We ran PBEsol on Hf2NbCN (space group R3m, rhombohedral) and found that its second-order elastic constant C33 is 422.4 GPa, its second-order elastic constant C44 is 120.5 GPa, its unscreened plasma energy averaged over polarisation directions is 2.428 eV, its unscreened plasma energy in the basal plane is 2.275 eV, its unscreened plasma frequency along c is 2.710 eV and its direction-averaged resistivity scaling figure of merit (ρ_0λ) is 30.82 10⁻¹⁶ Ω m².
We ran PBEsol on Ra4As3PH4 (space group R3m, rhombohedral) and found that its second-order elastic constant C33 is 36.54 GPa, its second-order elastic constant C44 is 21.63 GPa, its largest normal-mode wavenumber at the simulation cell's Brillouin-zone center is 2106 cm^-1, its ΔE_mix vs. R3m RaAsH and R3m RaPH is 1.859 meV/atom, its Voigt-Reuss-Hill Poisson ratio ν_VRH is 0.279 and its longitudinal sound velocity v_l (polycrystalline) is 2.929 km/s.
When HfTaCu (space group P4/mmm, tetragonal) is calculated with PBEsol, the second-order elastic constant C33 is 178.5 GPa, the second-order elastic constant C44 is 80.94 GPa, the unscreened plasma energy averaged over polarisation directions is 4.329 eV, the unscreened plasma energy in the basal plane is 4.756 eV, the unscreened plasma frequency along c is 3.311 eV and the direction-averaged resistivity scaling figure of merit (ρ_0λ) is 9.446 10⁻¹⁶ Ω m².
When LiIrAs2O6 (space group R3, rhombohedral) is calculated with HSE06 (remark: doubtful: it relaxed to a cell whose proportions differ from the given one's by over 8%), the second-order elastic constant C33 is 6.49 GPa, the second-order elastic constant C44 is 6.99 GPa, the largest normal-mode wavenumber at the simulation cell's Brillouin-zone center is 736.0 cm^-1, the Voigt-Reuss-Hill Poisson ratio ν_VRH is 0.235, the longitudinal sound velocity v_l (polycrystalline) is 3.404 km/s and the polycrystalline shear wave velocity is 2.003 km/s.
When Hf2TaVC4 (space group I4/mmm, tetragonal) is calculated with PBEsol, the second-order elastic constant C33 is 581.6 GPa, the second-order elastic constant C44 is 181.3 GPa, the Voigt-Reuss-Hill Poisson ratio ν_VRH is 0.208, the longitudinal sound velocity v_l (polycrystalline) is 6.787 km/s, the polycrystalline shear wave velocity is 4.119 km/s and the Debye temperature (elastic) is 607.8 K.
When ScZrSi2Bi2 (space group P4mm) is calculated with HISS, the second-order elastic constant C33 is 145.2 GPa, the second-order elastic constant C44 is 73.71 GPa, the Voigt-Reuss-Hill Poisson ratio ν_VRH is 0.193, the longitudinal sound velocity v_l (polycrystalline) is 4.738 km/s, the polycrystalline shear wave velocity is 2.924 km/s and the Debye temperature (elastic) is 345.5 K.
We ran PBEsol on Mg4AsSe2Cl (space group I4/mmm, tetragonal) and found that its second-order elastic constant C33 is 66.49 GPa, its second-order elastic constant C44 is 34.74 GPa, its largest normal-mode wavenumber at the simulation cell's Brillouin-zone center is 270.8 cm^-1, its Voigt-Reuss-Hill Poisson ratio ν_VRH is 0.238, its longitudinal sound velocity v_l (polycrystalline) is 5.204 km/s and its polycrystalline shear wave velocity is 3.049 km/s.
We ran PBEsol on NbTaCN (space group P31m, trigonal) and found that its second-order elastic constant C33 is 637.1 GPa, its second-order elastic constant C44 is 151.3 GPa, its Voigt-Reuss-Hill Poisson ratio ν_VRH is 0.284, its longitudinal sound velocity v_l (polycrystalline) is 6.726 km/s, its polycrystalline shear wave velocity is 3.695 km/s and its Debye temperature (elastic) is 541.8 K.
When TiHfSSe3 (space group P3m1, trigonal) is calculated with rVV10, the second-order elastic constant C33 is 43.53 GPa, the second-order elastic constant C44 is 11.45 GPa and the Voigt-Reuss-Hill Poisson ratio ν_VRH is 0.239.
We ran PBEsol on La4Cu2O (space group I4/mmm) and found that its second-order elastic constant C33 is 102.5 GPa, its second-order elastic constant C44 is 15.20 GPa, its Voigt-Reuss-Hill Poisson ratio ν_VRH is 0.349, its longitudinal sound velocity v_l (polycrystalline) is 3.781 km/s, its polycrystalline shear wave velocity is 1.822 km/s and its Debye temperature (elastic) is 209.9 K.
We ran PBEsol on LaRuIn5 (space group P4/mmm, tetragonal) and found that its second-order elastic constant C33 is 128.5 GPa, its second-order elastic constant C44 is 48.86 GPa, its Voigt-Reuss-Hill Poisson ratio ν_VRH is 0.258, its longitudinal sound velocity v_l (polycrystalline) is 4.098 km/s, its polycrystalline shear wave velocity is 2.340 km/s and its Debye temperature (elastic) is 270.2 K.
When hexagonal Na3P (space group P63/mmc) is calculated with PBEsol, the second-order elastic constant C33 is 61.86 GPa, the second-order elastic constant C44 is 11.25 GPa, the Voigt-Reuss-Hill Poisson ratio ν_VRH is 0.253, the longitudinal sound velocity v_l (polycrystalline) is 5.081 km/s, the polycrystalline shear wave velocity is 2.920 km/s and the Debye temperature (elastic) is 339.1 K.
When TaZrN (space group P4/nmm, tetragonal) is calculated with PBEsol, the second-order elastic constant C33 is 272.3 GPa, the second-order elastic constant C44 is 44.78 GPa, the Voigt-Reuss-Hill Poisson ratio ν_VRH is 0.343, the longitudinal sound velocity v_l (polycrystalline) is 5.267 km/s, the polycrystalline shear wave velocity is 2.575 km/s and the Debye temperature (elastic) is 353.4 K.
We ran PBEsol on CaPtSn2Si (space group I4mm, tetragonal) and found that its second-order elastic constant C33 is 120.5 GPa, its second-order elastic constant C44 is 28.13 GPa, its Voigt-Reuss-Hill Poisson ratio ν_VRH is 0.359, its longitudinal sound velocity v_l (polycrystalline) is 3.941 km/s, its polycrystalline shear wave velocity is 1.850 km/s and its Debye temperature (elastic) is 220.4 K.
We ran PBEsol on TiHf2Ga (space group P4/mmm) and found that its second-order elastic constant C33 is 179.7 GPa, its second-order elastic constant C44 is 91.88 GPa, its unscreened plasma energy averaged over polarisation directions is 3.786 eV, its unscreened plasma energy in the basal plane is 3.825 eV, its unscreened plasma frequency along c is 3.707 eV and its direction-averaged resistivity scaling figure of merit (ρ_0λ) is 12.73 10⁻¹⁶ Ω m².
We ran LDA on CaTa2O6 (space group P4/mmm, tetragonal) and found that its second-order elastic constant C33 is 504.2 GPa, its second-order elastic constant C44 is 51.67 GPa, its Voigt-Reuss-Hill Poisson ratio ν_VRH is 0.310, its longitudinal sound velocity v_l (polycrystalline) is 7.087 km/s, its polycrystalline shear wave velocity is 3.720 km/s and its Debye temperature (elastic) is 525.8 K.
When GaGeSb (space group P-3m1, trigonal) is calculated with HSE06, the second-order elastic constant C33 is 124.1 GPa, the second-order elastic constant C44 is 34.41 GPa, the Voigt-Reuss-Hill Poisson ratio ν_VRH is 0.229, the empirically estimated Vickers hardness is 5.605 GPa, the longitudinal sound velocity v_l (polycrystalline) is 4.422 km/s and the polycrystalline shear wave velocity is 2.623 km/s.
When Sr4CuAu (space group P4/mmm, tetragonal) is calculated with PBEsol, the second-order elastic constant C33 is 51.83 GPa, the second-order elastic constant C44 is 0.63 GPa, the unscreened plasma energy averaged over polarisation directions is 3.236 eV, the unscreened plasma energy in the basal plane is 3.147 eV, the unscreened plasma frequency along c is 3.409 eV and the direction-averaged resistivity scaling figure of merit (ρ_0λ) is 18.79 10⁻¹⁶ Ω m².
When α-quartz SiO2 (space group P3_221, trigonal) is calculated with r2SCAN, the second-order elastic constant C33 is 107.4 GPa, the second-order elastic constant C44 is 59.43 GPa, the Voigt-Reuss-Hill Poisson ratio ν_VRH is 0.082, the longitudinal sound velocity v_l (polycrystalline) is 6.090 km/s, the polycrystalline shear wave velocity is 4.109 km/s and the Debye temperature (elastic) is 572.9 K. When it is measured, the C33 is 105.8 GPa (296 K, ultrasonic pulse-echo), the C44 is 57.94 GPa (α-quartz, single crystal, 298 K), the Poisson's ratio is 0.08 (quartz), the longitudinal speed of sound is 5970 m/s (quartz, mean over crystal orientations), the transverse speed of sound is 4.09 km/s (295 K, Voigt-Reuss-Hill average of measured elastic constants) and the Debye temperature is 572 K (alpha-quartz, single crystal, 298 K, from elastic constants).
We ran HSE06 on Sc2CuGa3 (space group P3m1, trigonal) and found that its second-order elastic constant C33 is 153.2 GPa, its second-order elastic constant C44 is 79.39 GPa, its Voigt-Reuss-Hill Poisson ratio ν_VRH is 0.192, its longitudinal sound velocity v_l (polycrystalline) is 5.670 km/s, its polycrystalline shear wave velocity is 3.501 km/s and its Debye temperature (elastic) is 443.6 K.
When Ni6Ga4AlTl (space group I4/mmm, tetragonal) is calculated with PBEsol, the second-order elastic constant C33 is 220.2 GPa, the second-order elastic constant C44 is 52.74 GPa, the Voigt-Reuss-Hill Poisson ratio ν_VRH is 0.367, the longitudinal sound velocity v_l (polycrystalline) is 4.864 km/s, the polycrystalline shear wave velocity is 2.227 km/s and the Debye temperature (elastic) is 321.5 K.
When MoSn2 (space group I4/mcm, tetragonal) is calculated with PBEsol, the second-order elastic constant C33 is 261.0 GPa, the second-order elastic constant C44 is 79.49 GPa, the unscreened plasma energy averaged over polarisation directions is 3.208 eV, the unscreened plasma energy in the basal plane is 3.407 eV, the direction-averaged resistivity scaling figure of merit (ρ_0λ) is 23.03 10⁻¹⁶ Ω m² and the ab-plane ρ × λ is 21.27 10⁻¹⁶ Ω m².
We ran PBEsol on B3N2P (space group I-4m2) and found that its second-order elastic constant C33 is 567.3 GPa, its second-order elastic constant C44 is 292.5 GPa, its Voigt-Reuss-Hill Poisson ratio ν_VRH is 0.147, its empirically estimated Vickers hardness is 38.15 GPa, its longitudinal sound velocity v_l (polycrystalline) is 13.54 km/s and its polycrystalline shear wave velocity is 8.711 km/s.
We ran HSE06+D3(BJ) on ReMoSSe3 (space group P3m1, trigonal) and found that its second-order elastic constant C33 is 89.91 GPa, its second-order elastic constant C44 is 35.22 GPa and its Voigt-Reuss-Hill Poisson ratio ν_VRH is 0.192.